Simulation summary

- chalcopyrite zinc tin arsenide: GGA-PBEsol (remark: without LO-TO splitting) highest phonon wavenumber at q = 0 (without LO–TO splitting) 239 cm⁻¹
- zinc-blende aluminum phosphide (F-43m): PBE+D3 mean electronic dielectric constant ε∞ 8.114, orientationally averaged refractive index in the long-wavelength limit 2.849, Δn (ne − no) 0.000 [experiment: electronic permittivity 7.54, refractive index 3 (zincblende, at 500 nm)]
- Sr2TiMnO6 (P4/mmm): PW91 (remark: not the ground state; doubtful) density of states N(E) averaged over approximately EF ± 0.2 eV 0.086 states/eV per atom, DOS spin polarization near EF 81.01 %
- NaBrF (I4/mmm), at 3 GPa: GGA-PBEsol calculated bandgap 0.50 eV
- ordered Ga0.5Al0.5As0.5Sb0.5 (R3m), under uniaxial strain of +2% in the [0001] direction, other dimensions fixed: GGA-PBEsol ⟨dNN⟩ 2.527 angstrom, shortest Sb–neighbor distance in the first coordination shell 2.606 angstrom, largest Sb–ligand distance in the first coordination shell 2.707 angstrom
- ordered TiS0.5SeTe0.5 (P3m1): r2SCAN+D3(BJ) ΔEf -1.12 eV atom⁻¹
- cubic tungsten trioxide, (110)-plane biaxial strain: +1.5%, cell clamped out of plane: GGA-PBE (remark: without LO-TO splitting) highest phonon wavenumber at q = 0 (without LO–TO splitting) 545 cm⁻¹
- lithium indium oxide (LiInO2) (P4/nmm), (001) in-plane biaxial strain of +1.5%: SevenNet-0+D3(BJ) (machine-learned potential) energy difference ΔE with respect to the unstrained lattice 2.394 meV/atom, average in-plane normal stress (+ tensile, − compressive) 2.122 GPa
- Ti2Sn2S5Te3 (Pm), -1.2% biaxial strain in the (001) plane: PBE+D3(BJ) density of states N(E) averaged over approximately EF ± 0.4 eV 0.366 states/eV per atom, energy difference ΔE with respect to the unstrained lattice 2.718 meV/atom, average in-plane normal stress (+ tensile, − compressive) -1.450 GPa
- Cs3LuCl3Br3 (R3m): PET-OMAD-S (machine-learned potential) ΔEf -1.92 eV atom⁻¹
- Mg2PtPb (P6_3/mmc), pressure: 2 GPa: EAM (force field) volume per atom 22.3 Å³/atom
- TiVO4 (I-4m2), started as Pmn21: HSE calculated bandgap 0.00 eV